| Compound | Space group | Case | Method | Result |
|---|---|---|---|---|
| shandite-type Ni3In2Se2 | - | - | PBEsol | magnetization M 0.00 μ_B/atom |
| orthorhombic Lu2Ni2Al | #71 | - | LDA | average volume per atom 16.5 Å³ per atom |
| monoclinic K3GaS3 | #14 | - | HSE06 | calculated bandgap 3.82 eV |
| TiAuAl | P63/mmc | - | r2SCAN | magnetization M 0.00 μ_B/atom |
| orthorhombic Ba3Au4Ga4(103) | #71 | - | r2SCAN | WF 2.60 eV |
| CdC6H9N9·3H2O | Cc | (001) surface | r²SCAN+rVV10 | surface formation energy 0.24 J/m^2 |
| orthorhombic Al2HfO5 | #63 | face: (0 1 0) | r2SCAN | mean surface energy of the equilibrium morphology 1.17 J/m^2; largest {hkl} Wulff area fraction 64 %; flatness of the equilibrium crystal shape 1.16; elongation of the equilibrium crystal habit 1.07; particle sphericity from the Wulff construction 0.85; nanoparticle formation energy (size 5 nm) -3.283 eV atom⁻¹ |
| palmierite-type Ba3Nb2O8 | #166 | - | HSE06 | calculated bandgap 6.19 eV |
| chalcopyrite-type ZGP | - | neutral Zn vacancy defect, zinc-rich environment | r²SCAN+rVV10 | formation energy E_f 3.12 eV |
| tetragonal MgBeSe2 | #122 | - | a hybrid's calculation of manganese's light (HSE06 ΔSCF on r²SCAN+U's structure, scaled to measurement) | Eem(Mn²⁺) 2.125 eV |
| rhombohedral Sr2Hf7O16 | #148 | - | an optimally tuned hybrid (PBE-based, with a spin-orbit correction) | calculated Eg^dir − Eg (optimally tuned hybrid) 0.18 eV |
| monoclinic BaSr3Sn4O12 | #6 | - | HSE06 | magnetization M 0.00 μ_B/atom |